[vdW-DF2] ScHf₂Fe₉ (space group R3̄m, rhombohedral), -3% uniaxial strain along [0001]: net moment = 0.90 μB per atom
[r2SCAN meta-GGA] La₂Ni₄ZnGa₃ (space group P4̄m2, tetragonal), +2.4% uniaxial strain along [110]: density of states within about 0.2 eV of the Fermi level = 0.761 states/eV per atom, uniaxial stress, positive in tension = 0.026 GPa
[HSE06 hybrid DFT] LiTaO₂ (space group P6₃/mmc, hexagonal): calculated band gap = 2.73 eV
[HSE06 hybrid DFT] Zn₂Al (space group Immm, orthorhombic): calculated band gap = 0.00 eV
[MACE-MPA-0 (machine-learned potential)] InAl₂C (space group R3̄m, rhombohedral): lowest optical phonon at the zone centre (negative if imaginary) = 29.35 cm⁻¹
[DFT-LDA] LiBeP (space group P6₃/mmc, hexagonal): volume = 13.2 Å³ per atom [experiment: LiBeP (P4/nmm): volume 13.15 Å³/atom (diffraction)]
[HSE06 hybrid DFT] Fe3Ir (space group P4/mmm): calculated band gap = 0.00 eV
[vdW-DF-cx] TiNi₆Si (space group P4/mmm, tetragonal): density of states within about 0.2 eV of the Fermi level = 0.385 states/eV per atom
[RPA@r2SCAN] NbRu₂Pt (space group P4/mmm, tetragonal): energy of formation = -0.42 eV per atom
[HSE06 hybrid DFT] In5Al2Sb7 (space group I-4m2): calculated band gap = 0.70 eV
[r2SCAN meta-GGA] TaRh (space group R-3m): energy of formation = -0.20 eV per atom
[AM05] Pb6CdSnSe8 (space group P2/m): calculated smallest direct gap = 0.186 eV
[HSE06 hybrid DFT] CaPt₂As (space group I4̄2d, tetragonal): volume = 25.3 Å³ per atom
[HSE06 hybrid DFT] TiMo₁₅ (space group Pm3̄m, cubic): volume = 15.4 Å³ per atom
[PBE0@PBE] BaSrZr₂O₆ (space group Imm2, orthorhombic), +2% uniaxial strain along [100]: calculated smallest direct gap = 6.056 eV
[r2SCAN meta-GGA] Zn₄Cd₆SeSTe₈ (space group P1, triclinic), +1% biaxial strain in the (001) plane: longest distance from S to its first shell of neighbours = 2.609 Å, strain normal to the (001) plane = -1.092 %